Simulation summary

With GW (G0W0@PBE), we obtain for tetragonal Ag2KPS4 (I-42m, No. 121) (6 GPa) a calculated bandgap energy of 1.92 eV. Experimentally, Ag2KPS4 (I-42m) at ambient pressure has a band gap of 2.92 eV (powder, optical absorption edge). Calculations on O3-CoLiO2 (-1.5% (11-20) biaxial strain, out-of-plane dimension fixed) with GGA-PBEsol yield a calculated bandgap energy of 1.00 eV. With GGA-PBE, we obtain for ZrAl (R-3m) a calculated bandgap energy of 0.00 eV. Experimentally, ZrAl (Cmcm) has a band gap of 0 eV (metallic, no gap). Calculations on hexagonal GaMn2P3 (P-6m2, No. 187) (9 GPa) with DFT-LDA yield a calculated bandgap energy of 0.00 eV. Calculations on orthorhombic MoTiN (Imma, No. 74) (ε = +1% along [010], all other strain components zero) with PW91 yield a calculated bandgap energy of 0.00 eV. Calculations on trigonal YInScN3 (P-3m1, No. 164) (+1.5% (0001) biaxial strain) with LAK yield a calculated bandgap energy of 1.21 eV. With HSE06@PBE, we obtain for trigonal Bi3Te2Se (P3m1, No. 156) (remark: doubtful: the step to a band edge, which was taken from another method's bands, may not hold here) a calculated bandgap energy of 0.33 eV. Calculations on trigonal GeBi2Sb2Te7 (P3m1, No. 156) (-2.4% (0001) biaxial strain, out-of-plane dimension fixed) with PBE0@PBE (remark: doubtful: the step to a band edge, which was taken from another method's bands, may not hold here) yield a calculated bandgap energy of 0.86 eV. Calculations on hexagonal La2BeSb2Te (P-6m2, No. 187) (6 GPa) with HSE06@PBE yield a calculated bandgap energy of 0.71 eV. Calculations on orthorhombic ordered Ga0.75Al0.25N (Pmc21, No. 26) with HSE06@PBE yield a calculated bandgap energy of 3.47 eV. Measurements on Ga0.75Al0.25N (alloy, P63mc) find a band gap of 3.95 eV (film, 106 nm, 300 K, spectroscopic ellipsometry). With GGA-PBEsol, we obtain for trigonal SnSi2Ge3 (P3m1, No. 156) (ε_[0001] = -1%, uniaxial) a calculated bandgap energy of 0.00 eV. With DFT-LDA, we obtain for monoclinic PtWTe4 (Cm, No. 8) a calculated bandgap energy of 0.00 eV.